According to SCAN+rVV10, C in R3̄m, rhombohedral (under uniaxial strain of +2.4% in the [0001] direction) has an average volume per atom of 9.1 Å^3/atom. When unstrained C (Fd-3m) is measured, the volume is 5.67 Å³/atom (diffraction).